Computed values

According to DFT (PBE), CoCu [P6̄m2] (+0.8% biaxial strain in the (10-10) plane) has a net magnetization of 0.8 μ_B/atom.
According to DFT (PBE), Fe2PtNi [P2/m] has a formation energy of -0.1 eV/atom.
According to PET-OMat-S (machine-learned potential), Ag₃Cu₃Sn₂ [Amm2] has a wavenumber of the lowest-lying optical phonon at the Brillouin zone centre (negative if imaginary) of 48.11 1/cm.
According to DFT (r2SCAN), WMoP3Bi [Cm] has a crystal density of 9.445 g/cm3, a mean nearest-neighbor separation of 2.407 Å, a unit-cell edge length a of 11.89 Å, a unit cell dimension b of 3.249 Å, a length of lattice vector c of 5.299 Å and a β (conventional cell) of 92.81 °.
At the MACE-MPA-0 (machine-learned potential) level, Nb₂O₅ [I4/mmm] shows a volume per atom of 19 Å^3/atom. In the lab, Nb2O5 (C2/c) shows a volume of 11.91 Å³/atom (diffraction).
At the DFT (PBEsol) level, nitratine (NaNO3) [R-3c] (-0.5% uniaxial strain along [11-20]) (remark: doubtful) shows a hole conductivity effective mass (directional harmonic mean) of 6.693 m_0.
At the SCAN level, MnCoGe [P6₃/mmc] shows a calculated energy band gap of 0.0 eV.
According to PBE+U, Na₃Ag₃FeO₄ [P6₃mc] has a largest local magnetic moment (spin contribution) of 4.060 Bohr magnetons.
At the DFT (PBEsol) level, Li₂TaVO₆ [R3] shows a calculated energy band gap of 2.4 eV.
At the MACE-MPA-0 (machine-learned potential) level, CaMgPt₆O₈ [Pm3̄] shows a formation energy of -1.1 eV/atom.
According to r2SCAN+D3(BJ)-ATM, MgS [P6₃mc] has a calculated energy band gap of 4.2 eV.
According to DFT (PBEsol), ordered ZnS₀.₈Se₀.₂ [R3m] (at 3 GPa) has a unit-cell edge length a of 3.779 Å, a length of lattice vector c of 46.44 Å, a crystal density of 4.634 g/cm3, a mean nearest-neighbor separation of 2.303 Å, a shortest S–neighbor distance in the first coordination shell of 2.286 Å and a longest S bond length in the first coordination shell of 2.306 Å.